Calculated properties

Crystal	Space group	Case	experiment	Functional	Calculated band gap [eV]
rhombohedral InGaSeTe	R3m, #160	2D sheet, 3 ML	-	HSE06	0.77
monoclinic SiGe	C2/m, #12	-	Si0.5Ge0.5 (alloy, amorphous): optical gap = 1.45 eV (film, hydrogenated a-Si,Ge:H, about 50 at.% Ge, glow discharge, Tauc plot)	r2SCAN	0.70
rhombohedral WSSe	R3m, #160	2D sheet, 1 monolayer	WSSe (R3m): optical gap = 1.84 eV (film, 1 layer, photoluminescence band centre)	rVV10	1.78
monoclinic AgF<sub>2</sub>	P2<sub>1</sub>/c, #14	-	AgF2 (alpha-AgF2, Pbca): band gap = 2.2 eV (ceramic, spectroscopic ellipsometry)	r2SCAN+D3(BJ)	0.00
FeB-type TiSi	Pnma, #62	(0 1 0) slab, t<sub>film</sub> = 3.6 Å	bulk TiSi (Pnma): band gap = 0 eV (metallic, no gap)	PBE	0.00
monoclinic WMoSSe<sub>3</sub>	Cm, #8	-	-	LDA	0.71
rhombohedral SnCdSeTe	R3m, #160	-	-	r2SCAN+SOC	0.00
rutile VO<sub>2</sub>	-	(1 0 0) slab, t<sub>film</sub> = 4.5 Å	bulk VO2 (monoclinic): band gap = 0.7 eV (semiconducting phase below 67 C)	PBE	0.00
hexagonal Mg<sub>6</sub>Se<sub>2</sub>STe<sub>3</sub>	P-62m, #189	-	-	HSE06+D3(BJ)	1.85
cadmoselite (CdSe)	-	(10-10) slab, t<sub>film</sub> = 11.4 Å	bulk CdSe (wurtzite, P63mc): band gap = 1.73 eV (at Γ)	HSE06+D3(BJ)	2.00
monoclinic In<sub>6</sub>Te<sub>3</sub>Se<sub>2</sub>S	Cm, #8	2D sheet, 2 ML	-	HSE06	1.49
InAs	-	(110)-cut slab, ~9 Å thick	-	PBE0@PBE	2.07